First-principles data

## monoclinic Se2S (space group C2)
r2SCAN results
electron density-of-states effective mass: 0.42 m_e
smallest principal value of the conduction-band effective mass tensor: 0.16 m_e
maximum directional electron effective mass: 0.42 m_e
energy separation to the next conduction band at the CBM: 1.62 eV
hole DOS mass: 2.96 m_e
mh* along the lightest direction: 0.25 m_e

## orthorhombic RbCuS (space group Cmcm)
HSE06 results
magnetic moment: 0.00 μB per atom

## RbH2PO3 (space group P1)
HSE06 results
formation energy from the elements: -1.68 eV atom⁻¹

## Sr4SnS5 (space group I4/mmm)
HSE06 results
formation energy from the elements: -1.93 eV atom⁻¹

## rhombohedral LuHI2 (space group R3m), temperature: 300, doping: 19
a relaxation time of 10 fs in r2SCAN with spin-orbit coupling results
maximum n-type power factor at 300 K (τ = 10 fs): 22.9 μW/(cm K²)
p-type PF_max (300 K, τ = 10 fs): 5.4 μW/(cm K²)

## BiBO3 (space group R-3c)
r2SCAN results
cell volume per atom: 13.0 A^3/atom
experiment: BiBO3 (P21/c): volume = 13.07 Å³/atom (diffraction)

## monoclinic Ba3B6O11F2 (space group P2_1)
r2SCAN results
magnetic moment: 0.00 μB per atom

## LiInP2O7 (space group P21)
r2SCAN, static, by perturbation theory results
static Kurtz–Perry effective NLO coefficient dKP: 0.16 pm/V
maximum static SHG coefficient for parallel polarizations: 0.23 pm/V